DFT results

At the PBE level, the (001) surface of NaLuO$_{2}$ (I4$_{1}$/amd) (10.1 Å thick) shows an ionisation energy of 4.34 eV.
At the LDA level, a $\mathrm{P_{Ge}}$ center (site 7 of 8) in Pb$_{3}$Ge$_{8}$C (Pm) (12.5% P-doped) shows a density of states within about 0.4 eV of the Fermi energy of 0.330 states/eV per atom.
At the PBEsol level, the (010) surface of Ga5As4Sb (Cm) (4.1 Å film) shows an ionisation energy of 5.13 eV.
According to PBEsol, the (010) surface of PdNiSi$_{2}$ (Pmn2$_{1}$) (10.7 Å thick) has a γ$_{surf}$ of 1.92 J/m².
At the PW91 level, the (10$\bar{1}$0) surface of ordered Ge$_{0.75}$Si$_{0.25}$ (P6$_{3}$mc) (3.5 Å thick hydrogen-passivated film) shows a theoretical bandgap of 1.63 eV.
At the PBE level, the (11$\bar{2}$0) surface of ordered In$_{0.5}$Ga$_{0.5}$As$_{0.5}$Sb$_{0.5}$ (R3m) (6.6 Å thick) shows a γ$_{surf}$ of 0.35 J/m².
At the LDA level, the (001) surface of KNaTe (Pnma) (13.9 Å thick) shows a CBM depth below vacuum of 2.01 eV.
At the PBE level, Ag3CuI4 (P-43m) shows a volume of 34.1 Å³/atom.
At the PBEsol level, the (110) surface of CsKS (F-43m) (13.7 Å film) shows an ionisation energy of 3.26 eV.
According to MS2, a neutral $\mathrm{Si_{Ge}}$ center (site 1 of 2) in Si$_{2}$CGe (P3m1) (32-atom supercell, referenced to the pure elements) (remark: doubtful: it includes the strain energy of another functional's geometry) has a defect formation enthalpy ΔH$_{f}$ of -0.39 eV.
At the PBEsol level, a neutral $\mathrm{Vac_{O}}$ center (3-fold site) in ordered Hf$_{0.25}$Zr$_{0.5}$Ti$_{0.25}$O$_{2}$ (I$\bar{4}$) (24-atom supercell, referenced to the pure elements) shows a defect formation enthalpy ΔH$_{f}$ of 5.92 eV.
At the revTPSS level, a neutral Se vacancy in NbSe2 (P63/mmc) (24-atom cell, Nb-rich) (remark: doubtful: it includes the strain energy of another functional's geometry) shows a defect formation enthalpy ΔH$_{f}$ of 1.09 eV.
At the MACE-MPA-0 (machine-learned potential) level, the (001) surface of PdNi$_{5}$ (P2/m) (6.1 Å thick) shows a γ$_{surf}$ of 2.33 J/m².
At the PBE0@PBE level, the (100) surface of lithium thiophosphate (Li$_{3}$PS$_{4}$) (I$\bar{4}$2m) (5.5 Å thick) shows an ionisation energy of 6.81 eV.
At the PBEsol level, TiSi2O6 (C222) shows a theoretical largest energy gap near the Fermi level of 4.205 eV and a theoretical energy separation between the highest filled and lowest empty states of 4.205 eV.
At the PBEsol level, a neutral $\mathrm{Vac_{Zn}}$ center (next to 3 S and 1 Se) in Cd$_{3}$Zn$_{3}$S$_{5}$Se (P3m1) (cell size N$_{atoms}$ = 36) shows a largest atomic spin magnetic moment of 0.004 Bohr magnetons.
At the WC level, a neutral $\mathrm{Vac_{Ti}}$ center in TiNi$_{5}$ (F$\bar{4}$3m) (24-site supercell, μ_Ni at the Ni-rich limit) (remark: doubtful: it includes the strain energy of another functional's geometry) shows a defect formation enthalpy ΔH$_{f}$ of 3.98 eV.
According to r2SCAN+D3(BJ), a two-dimensional structure of ordered MoSe$_{1.25}$S$_{0.75}$ (Cm) (1 ML) has a directional harmonic mean hole mass ⟨1/m$_{h}$*⟩⁻¹ of 0.584 m0.
At the PBEsol level, W$_{2}$MoCrC$_{4}$ (Pmm2) shows a density of states within about 0.4 eV of the Fermi energy of 0.236 states/eV per atom.
At the vdW-DF level, ordered Mg$_{1.5}$Zn$_{0.5}$Si$_{0.5}$Ge$_{0.5}$O$_{4}$ (P3m1) (remark: doubtful) shows a directional harmonic mean hole mass ⟨1/m$_{h}$*⟩⁻¹ of 3.944 m0.
At the r2SCAN+D4 level, a neutral $\mathrm{P_{Ga}}$ center (next to 1 As and 3 P) in In$_{4}$Ga$_{2}$P$_{3}$As$_{3}$ (Cm) (36-atom supercell, referenced to the pure elements) (remark: doubtful: it includes the strain energy of another functional's geometry) shows a defect formation enthalpy ΔH$_{f}$ of 2.61 eV.
According to r2SCAN, the (101) surface of titanium diantimonide (TiSb$_{2}$) (I4/mcm) (10.8 Å thick) (remark: doubtful: it includes the strain energy of another functional's geometry) has a γ$_{surf}$ of 0.93 J/m².
When undoped ZrS3 (P21/m) is measured, the band gap is 1.91 eV. At the B3LYP level, a $\mathrm{N_{S}}$ center (site 3 of 3) in zirconium trisulfide (ZrS$_{3}$) (P2$_{1}$/m) (doped at 1 in 24, biaxially strained by +2% in the (001) plane) (remark: doubtful) shows a theoretical largest energy gap near the Fermi level of 1.987 eV.
According to r2SCAN, MgGe$_{2}$O$_{5}$ (P$\bar{1}$) has a ρ of 5.116 g/cm3, a nearest-neighbor distance averaged over all atoms of 1.817 Å, a lattice parameter a of 5.078 Å, a b-axis lattice constant of 5.496 Å, a unit-cell edge length c of 6.729 Å and a mean interatomic distance between magnesium and its 8 nearest neighbouring atoms of 2.331 Å.
At the BLYP level, the (11-20) surface of NaBeAs (P63/mmc) (7.6 Å film) shows a CBM depth below vacuum of 2.75 eV.
According to PET-OMat-S (machine-learned potential), the (100) surface of TiNiSi$_{2}$ (Pmn2$_{1}$) (5.7 Å thick) has a γ$_{surf}$ of 1.40 J/m².
At the LDA level, manganese disulfide (MnS$_{2}$) (P$\bar{1}$) (remark: doubtful: the gap is so narrow that the bands may be inverted) shows a directional harmonic mean hole mass ⟨1/m$_{h}$*⟩⁻¹ of 1.168 m0.
At the PBE level, SiSn (P63mc) shows a volume of 28.1 Å³/atom.
At the r2SCAN level, the (101) surface of Sc$_{2}$Co (I4/mcm) (8.4 Å thick) (remark: doubtful: it includes the strain energy of another functional's geometry) shows a γ$_{surf}$ of 1.43 J/m².
At the LDA level, the (110) surface of TiGeSi (F222) (4.2 Å thick) shows a density of states within about 0.2 eV of the Fermi energy of 0.512 states/eV per atom.
At the MACE-MPA-0 (machine-learned potential) level, a neutral $\mathrm{Vac_{Zn}}$ center in MnZn (Pm$\bar{3}$m) (32-site supercell, μ_Zn at the Zn-rich limit) shows a defect formation enthalpy ΔH$_{f}$ of 1.62 eV.
At the PBEsol level, a (11-20) film of MgBi (about 9 Å thick) shows a theoretical bandgap of 0.00 eV.